Simulation summary

Compound  Symmetry  Case  Method  Result  expt.
CsFr<sub>2</sub>I<sub>6</sub>K<sub>3</sub>  C2/m  -  HSE06 hybrid DFT  calculated lowest direct bandgap 4.656 eV  -
foordite (Nb<sub>2</sub>O<sub>6</sub>Sn)  -  -  DD-RSH-CAM  calculated lowest direct bandgap 2.998 eV  -
VFe4AlSi2  R-3m  -2.25% biaxial strain in the (10-10) plane, other dimensions held  HSE06 hybrid DFT  calculated lowest direct bandgap 1.713 eV; total energy per atom referenced to zero strain 24.14 meV/atom; average in-plane stress (σ<sub>xx</sub> + σ<sub>yy</sub>)/2 (tensile > 0) -17.23 GPa  -
AlAsGa<sub>2</sub>P<sub>2</sub>  I-4m2  (001)-plane biaxial strain: -0.75%  HSE06 hybrid DFT  calculated lowest direct bandgap 2.321 eV  -
zinc-blende BN  -  -  HISS  calculated lowest direct bandgap 11.71 eV  BN (hexagonal (layered), P63/mmc): smallest direct gap = 6.42 eV (film, 300 K, photocurrent excitation spectroscopy)
TeZn  P-3m1  -  PBEsol+D3(BJ)  calculated lowest direct bandgap 0.915 eV  TeZn (cubic, F-43m): band gap = 2.2 eV (298 K)
Ca3SiO5  P-43m  -  HSE06 hybrid DFT  calculated lowest direct bandgap 4.926 eV; G<sub>Hill</sub> 45.31 GPa; isotropic Young's modulus in the Voigt–Reuss–Hill (VRH) scheme 119.4 GPa; elastic stiffness c11 146.6 GPa; elastic stiffness c12 90.33 GPa; elastic stiffness c44 62.38 GPa  Ca3SiO5 (phase not stated): Young's modulus = 135 GPa
monoclinic O<sub>3</sub>Y<sub>2</sub>  C2/m  +1.5% strain applied along the [100] axis  HSE06 hybrid DFT  calculated lowest direct bandgap 5.828 eV; total energy per atom referenced to zero strain 1.309 meV/atom; σ (uniaxial, tension positive) 2.056 GPa  unstrained O3Y2 (Ia-3): band gap = 5.6 eV (approximate value)